Calculated properties

* Fe2CoPd (P4/mmm), -3.6% uniaxial strain along [001], other dimensions held: PBEsol DOS near E_F (about ±0.2 eV) 0.735 states/eV per atom, average electron speed at the Fermi level 3.369 10⁵ m/s, near-E_F spin polarization -60.52 %, largest on-site spin moment 2.749 μB
* B6N5P (Cm): GLLB-SC calculated E_g (direct) 2.832 eV
* tetragonal CuO (copper(II) oxide) (P4₂/mmc): WC V/N 10.8 Å³/atom; vs lab value: CuO (C2/c): volume = 10.13 Å³/atom (diffraction)
* CO2 (P6222): PET-OMAD-S (machine-learned potential) V/N 8.1 Å³/atom; vs lab value: CO2 (Pa-3): volume = 14.82 Å³/atom (150 K, diffraction)
* CoNiCu (I4mm), +1% uniaxial strain along [110]: PBEsol unit cell dimension a 2.473 Å, unit cell dimension c 10.53 Å, density ρ 9.340 g/cc, mean nearest-neighbor separation 2.425 Å, minimum first-shell distance around Cu 2.473 Å, maximum distance from Cu to its first-shell neighbors 2.525 Å
* monoclinic PtNi₃Si₄ (Pm), biaxially strained by +1% in the (001) plane, cell otherwise fixed: PBEsol DOS near E_F (about ±0.2 eV) 0.289 states/eV per atom, elastic strain energy 3.298 meV atom⁻¹, direction-averaged in-plane stress σ_ip (positive for tension) 4.165 GPa
* PbSnSTe (R3m), -1% biaxial strain in the (0001) plane: LDA V/N 27.0 Å³/atom
* trigonal Zr₄Al₂CN (P3̄m1), uniaxial strain ∥ [112̄0]: -4.5%: PBEsol mean ε_trans 1.077 %